We ran HSE on Ta3CuZn2 (space group P4/mmm) and found that its near-Fermi-level density of states (DOS, window half-width ≈ 0.2 eV) is 0.431 states/eV per atom, its polycrystalline shear modulus in the Voigt-Reuss-Hill approximation is 82.87 GPa, its E_Hill is 213.7 GPa, its elastic modulus C11 is 303.9 GPa, its elastic modulus C12 is 102.5 GPa and its elastic modulus C13 is 120.7 GPa.

When ZnMg3SeTe2S (space group Pm) is calculated with TASK, the electron effective mass is 0.29 mₑ.

We ran optB88-vdW on YAgS2 (space group Pmm2) and found that its mean atomic volume is 21 Å³/atom.

Experiment gives SrFeO3 (Pm-3m) a saturation moment per atom of 0.7 μB (in a saturating field, 4 K, pulsed-field magnetization along [111]). We ran DFT-LDA on cubic perovskite SrFeO3 (space group Pm-3m) and found that its total magnetic moment per atom is 0.6 μB per atom.

We ran SOGGA on SrMgZn2Ge2 (space group P-3m1) and found that its near-Fermi-level density of states (DOS, window half-width ≈ 0.2 eV) is 0.232 states/eV per atom.

We ran N12 on BaPdInGa (space group R3m) and found that its computed E_gap is 0.0 eV.

When SiC (α (hexagonal), P63mc) is measured, the density is 3.21 g/cm³. When SiC (space group Pnnm) is calculated with r²SCAN, the length of lattice vector a is 5.093 Å, the b-axis length is 5.550 Å, the unit-cell edge length c is 3.072 Å, the density ρ is 3.068 g/cc and the average nearest-neighbor distance ⟨d_NN⟩ is 1.754 Å.

We ran r²SCAN on ScAuPtZn (space group F-43m) and found that its formation enthalpy is -0.8 eV/atom.

When HfZr3Ta2N6 (space group C2) is calculated with PET-OMAD-S (machine-learned potential), the ω_max(Γ) of the simulation cell is 573.8 cm^-1.

We ran GGA-PBEsol on PbCd2ZnSe4 (space group Pm) (remark: doubtful) and found that its average high-frequency dielectric constant is 8.691 and its static refractive index n(0) averaged over directions is 2.948.

When HfS3 (space group P21/m) (+5.4% shear strain between [100] and [010]) is calculated with MACE-MPA-0+D3(BJ) (machine-learned potential), the lowest ω_opt(Γ) (< 0 if imaginary) is 64.36 cm^-1.

When RuPdZn2 (space group P4/mmm) is calculated with WC (remark: doubtful: it includes the strain energy of another functional's geometry), the formation enthalpy is -0.2 eV/atom.

When Sr2La2O2S3 (space group C2/m) is calculated with GGA-PBEsol (remark: without LO-TO splitting), the top zone-centre optical mode is 524 cm^-1.

When ordered PbSe0.6Te0.4 (space group Immm) is calculated with r2SCAN+rVV10, the mean atomic volume is 31 Å³/atom.

We ran PET-OMat-S (machine-learned potential) on ordered Sn0.125Si0.875 (space group Pm) and found that its mean atomic volume is 22 Å³/atom.

When InAl3N3P (space group Pm) is calculated with optB88-vdW (remark: doubtful: it includes the strain energy of another functional's geometry), the formation enthalpy is -1.0 eV/atom.

We ran GW (G0W0 from HSE06) on wolframite-type ScTaO4 (space group P2/c) (under uniaxial strain of -3% in the [010] direction, other dimensions fixed) and found that its computed E_gap is 6.5 eV.

When TiCd2Sn (space group P4/mmm) (same cell size and shape as TiAu2Sn) is calculated with HSE, the computed E_gap is 0.0 eV.

When TiAl2Si2 (space group P-3m1) is calculated with GGA-PBEsol (remark: without LO-TO splitting), the top zone-centre optical mode is 411 cm^-1.

We ran PET-OMAD-S+D3(BJ) (machine-learned potential) on Y2S3 (space group P-3m1) and found that its ω_max(Γ) of the simulation cell is 314.2 cm^-1.

When AlCl2I (space group C2/m) (same cell size and shape as GaCl2I) is calculated with GW (G0W0 from PBE), the computed lowest direct bandgap is 6.411 eV.

We ran HSE on α-Mg3Sb2 (under uniaxial strain of +1.5% in the [0001] direction, other dimensions fixed) and found that its computed lowest direct bandgap is 1.741 eV.

When Li2InAlSeS3 (space group P1) (+1.6% biaxial strain in the (001) plane) is calculated with mBJ, the computed lowest direct bandgap is 3.781 eV.

When CaPdAuGa (space group R3m) is calculated with WC, the near-Fermi-level density of states (DOS, window half-width ≈ 0.2 eV) is 0.449 states/eV per atom and the average band velocity magnitude at E_F is 7.465 10⁵ m/s.